Computed values

Within HSE06, silver(I) tungstate (Pnn2) is found to have a calculated direct gap E_g^dir of 3.33 eV. As measured, Ag2WO4 (Pnn2) has an optical gap of 3.22 eV (at an unstated temperature, on a commercial sample).
Within r2SCAN+D4, C15 ZrMo2 (Fd-3m) is found to have a bulk modulus B_0 of 198 GPa. Experiment gives it a bulk modulus of 200.4 GPa (C15 Laves, polycrystal, sample with 5% Mo, corrected for porosity, ultrasonic pulse-echo).
chalcopyrite zinc tin arsenide (I-42d) was studied in vdW-DF3-opt2, where its a equals 5.888 Å and its length of lattice vector c equals 11.836 Å. As measured, ZnSnAs2 (I-42d) has a = 5.851, c = 11.703 Å (experimental value quoted from earlier work).
rock-salt europium(II) sulfide (Fm-3m) was studied in revPBE, where its a equals 5.922 Å. Experiment gives EuS (Fm-3m) a = 5.95 Å (NaCl type).
type-II clathrate Na₃Si₁₇ was studied in OFR2, where its average volume per atom equals 19.8 A^3/atom.
bismuth copper oxyselenide (P4/nmm) was studied in LAK, where its longitudinal sound velocity equals 3.53 km s⁻¹, its transverse sound velocity equals 1.70 km s⁻¹ and its θ_D equals 209 K. In the lab, it shows a longitudinal speed of sound of 3.29 km/s (polycrystal, 295 K, ultrasonic pulse-echo), a transverse speed of sound of 1900 m/s (298 K) and a Debye temperature of 243 K (from elastic constants).
CsCl-type thallium(I) bromide (Pm-3m) was studied in r2SCAN, where its calculated energy band gap equals 2.34 eV. Experimentally, TlBr (Pm-3m) has a band gap of 2.68 eV (CsCl type, indirect).
Within HSE06+D3, A15 V₃Ge (Pm-3n) is found to have a net magnetization of 0.28 Bohr magnetons per atom.
Within HSEsol, marcasite-type chromium diantimonide is found to have a θ_D of 297 K. Experimentally, it has a Debye temperature of 291.1 K (single crystal, calorimetric, T^3 fit of low-temperature heat capacity).
theta-CuAl2 (I4/mcm) was studied in r2SCAN+D3, where its a equals 5.959 Å and its length of lattice vector c equals 4.772 Å. Experiment gives it a = 6.066, c = 4.874 Å (θ (tetragonal)).
rutile magnesium fluoride (P4₂/mnm) (at the r2SCAN geometry) was studied in HSE06 (remark: on the structure from r²SCAN), where its high-frequency dielectric constant ε_∞ equals 1.92. When it is measured, the electronic permittivity is 1.91 (rutile).
Within revPBE, CdSiO3 (P21/c) is found to have a formation energy per atom of -1.98 eV/atom. Measurements on CdSiO3 (P21/c) find a formation enthalpy of -1189 kJ/mol, or -2.465 eV/atom (monoclinic, 298 K).
Within rVV10, layered monoclinic germanium(IV) sulfide is found to have a formation energy per atom of -0.31 eV/atom. Measurements on it find a formation enthalpy of -125 kJ/mol (at 298 K, by fluorine bomb calorimetry).
xenotime ytterbium orthophosphate was studied in optB88-vdW, where its spin magnetic moment of Yb equals 0.81 Bohr magnetons.
Gd211 (Pnma) was studied in r2SCAN+D3 (remark: in its own antiferromagnetic order), where its net magnetization equals 0.00 Bohr magnetons per atom.
double perovskite Ba2MgWO6 (Fm-3m) was studied in PBE0 (remark: the highest polar mode's), where its ν_TO(Γ) equals 596 cm^-1.
Pd(IO3)2 (Pbca) (on the r2SCAN+rVV10 structure) was studied in LC-ωPBE, where its calculated direct gap E_g^dir equals 8.64 eV.
3R-copper indium oxide was studied in r2SCAN+D4, where its average volume per atom equals 13.6 A^3/atom. As measured, CuInO2 (R-3m) has a volume of 13.60 Å³/atom (diffraction).
spinel cobalt chromite (Fd-3m) was studied in LAK, where its formation energy per atom equals -2.27 eV/atom. Experiment gives it a formation enthalpy of -1438 kJ/mol (298 K).
rock-salt niobium monocarbide was studied in vdW-DF-cx (remark: without LO-TO splitting), where its top zone-centre optical mode equals 539 cm^-1. Experimentally, NbC (Fm-3m) has a zone-centre TO phonon of 17 THz (zone-centre optical mode, TO and LO not distinguished).
Within HSE06, K2ZnSn2Se6 (P4/ncc) is found to have an a of 8.402 Å and a length of lattice vector c of 19.757 Å. When it is measured, a = 8.151, c = 19.57 Å (293 K, diffraction).
Within rev-vdW-DF2, Cr5Ge3 (I4/mcm) is found to have an a of 9.279 Å and a length of lattice vector c of 4.687 Å. When it is measured, a = 9.413, c = 4.78 Å (Cr5Si3 type).
Within BEEF-vdW, L12 Zr₃Al is found to have an a of 4.384 Å. Experimentally, it has a = 4.381 Å (L1_2).
Within HSEsol, monoclinic gallium sesquisulfide (Cc) (remark: without LO-TO splitting) is found to have a top zone-centre optical mode of 415 cm^-1. Experimentally, Ga2S3 (Cc) has a highest zone-centre phonon of 407 cm⁻¹ (powder, Raman scattering).
Within r2SCAN+D4, avicennite (thallic oxide) is found to have an a of 10.578 Å. In the lab, it shows a = 10.591 Å (cubic).
cobalt(II) carbonate (R-3c) was studied in revPBE+D3 (remark: D3 may have made this false), where its average volume per atom equals 9.4 A^3/atom. In the lab, CoCO3 (R-3c) shows a volume of 9.39 Å³/atom (diffraction).
Within evGW0, InSb₂S₄Cl (C2/m) (lattice parameters and atomic positions from r2SCAN+rVV10) is found to have a calculated direct gap E_g^dir of 2.50 eV. In the lab, it shows a band gap of 1.8 eV (UV-vis diffuse reflectance).
Within MS2, almandine garnet Fe₃Al₂Si₃O₁₂ is found to have a spin magnetic moment of Fe of 3.48 Bohr magnetons.
Within r2SCAN+D3, cesium manganese tribromide (P6₃/mmc) is found to have an isotropic modulus of rigidity of 8.19 GPa, a Young's modulus of a randomly oriented polycrystal of 21.2 GPa, a ν_iso of 0.295, a C11 of 31.9 GPa, a C12 of 10.9 GPa and a C13 of 6.5 GPa.
perovskite YTiO₃ (Pnma) was studied in HSE06, where its NAC-corrected ω_max at Γ equals 693 cm^-1.
Ba₃Ho₂P₄S₁₆ (Pbcn) was studied in PBE, where its a equals 19.396 Å, its cell parameter along the b axis equals 10.417 Å and its length of lattice vector c equals 12.755 Å. When it is measured, a = 19.088, b = 10.248, c = 12.565 Å (293 K, diffraction, on the paper's own axes).
Within optB88-vdW, α-niobium dioxide (I4₁/a) is found to have an a of 13.753 Å and a length of lattice vector c of 6.043 Å. When it is measured, a = 13.71, c = 5.985 Å (diffraction).